Simulation summary

InGaTe<sub>3</sub>(010) surface (#9)
functional: r²SCAN+rVV10
ionization energy: 5.2 eV

Sr<sub>2</sub>Bi<sub>2</sub>Te<sub>5</sub>(0001) surface (#164)
functional: r²SCAN+rVV10
ionization energy: 6.0 eV

SrAl<sub>2</sub>Te<sub>4</sub>(100) surface (#97)
functional: r²SCAN+rVV10
ionization energy: 5.8 eV

InSiTe<sub>3</sub>(0001) surface (#162)
functional: r²SCAN+rVV10
ionization energy: 5.4 eV

BaZnS<sub>2</sub>(101) surface (#62)
functional: r²SCAN
ionization energy: 4.7 eV

YZn<sub>3</sub>P<sub>3</sub>(10-10) surface (#194)
functional: r²SCAN
ionization energy: 4.5 eV

Nd2Ta2O7Cl2 (C2/m), (100) surface
functional: r²SCAN
remark: 4f levels left out
ionization energy: 8.1 eV

Sr3Ga2O6 (I4/mmm), (001) surface
functional: r²SCAN+rVV10
ionization energy: 4.3 eV

Ag4In3Ga(SeO4)8 (C2/m), (20-1) surface
functional: r²SCAN
ionization energy: 6.2 eV

BaScF<sub>5</sub>(111) surface (#15)
functional: r²SCAN
ionization energy: 8.6 eV

Rb<sub>2</sub>LiPO<sub>4</sub>(010) surface (#36)
functional: r²SCAN
ionization energy: 4.0 eV

SiPN3 (Cc), (010) surface
functional: r²SCAN
ionization energy: 6.7 eV

Cu<sub>2</sub>CdSiSe<sub>3</sub>S(010) surface (#31)
functional: r²SCAN+rVV10
ionization energy: 5.2 eV

MgScAlO<sub>4</sub>(001) surface (#11)
functional: r²SCAN
ionization energy: 7.0 eV

In<sub>2</sub>AlP<sub>3</sub>(116) surface (#119)
functional: r²SCAN
ionization energy: 5.6 eV

Ra2Ta2O7 (Cmcm), (010) surface
functional: r²SCAN
ionization energy: 7.0 eV

NaCl-type CdSe(100) surface
functional: r²SCAN
ionization energy: 5.6 eV
expt.: CdSe (P63mc): ionisation energy = 6.6 eV (photoemission threshold)

Tm2Be2GeO7 (P-421m), (100) surface
functional: r²SCAN
remark: 4f levels left out
ionization energy: 6.5 eV

CuGaGeTe<sub>4</sub>(100) surface (#82)
functional: r²SCAN
ionization energy: 4.7 eV

Te<sub>3</sub>SeO<sub>8</sub>(001) surface (#2)
functional: r²SCAN+D4
ionization energy: 6.4 eV

CaLaAlO<sub>4</sub>(110) surface (#107)
functional: r²SCAN
ionization energy: 5.7 eV

BaCdO<sub>2</sub>(101) surface (#62)
functional: r²SCAN
ionization energy: 3.1 eV

trirutile-type Al<sub>2</sub>TeO<sub>6</sub>(101) surface
functional: r²SCAN
ionization energy: 7.4 eV

KAg<sub>3</sub>Te<sub>2</sub>(001) surface (#12)
functional: r²SCAN+rVV10
ionization energy: 3.0 eV

chalcopyrite LiInSe2 (I-42d), (110) surface
functional: r²SCAN+rVV10
ionization energy: 6.2 eV

BaGe(AsO<sub>4</sub>)<sub>2</sub>(11-2) surface (#12)
functional: r²SCAN
ionization energy: 7.8 eV

RbSn3As3 (Pnma), (001) surface
functional: r²SCAN+rVV10
ionization energy: 3.1 eV

SnHgLi2Te4(101) surface (I-42m)
functional: r²SCAN+rVV10
ionization energy: 5.4 eV

V<sub>2</sub>O<sub>5</sub>(001) surface (#59)
functional: r²SCAN
ionization energy: 9.1 eV

Dy<sub>2</sub>SnS<sub>5</sub>(100) surface (#55)
functional: r²SCAN
remark: 4f levels left out
ionization energy: 6.3 eV

rock-salt SrS (Fm-3m), (100) surface
functional: r²SCAN+rVV10
ionization energy: 4.8 eV

WN2 (Fd-3m), (100) surface
functional: r²SCAN
ionization energy: 6.2 eV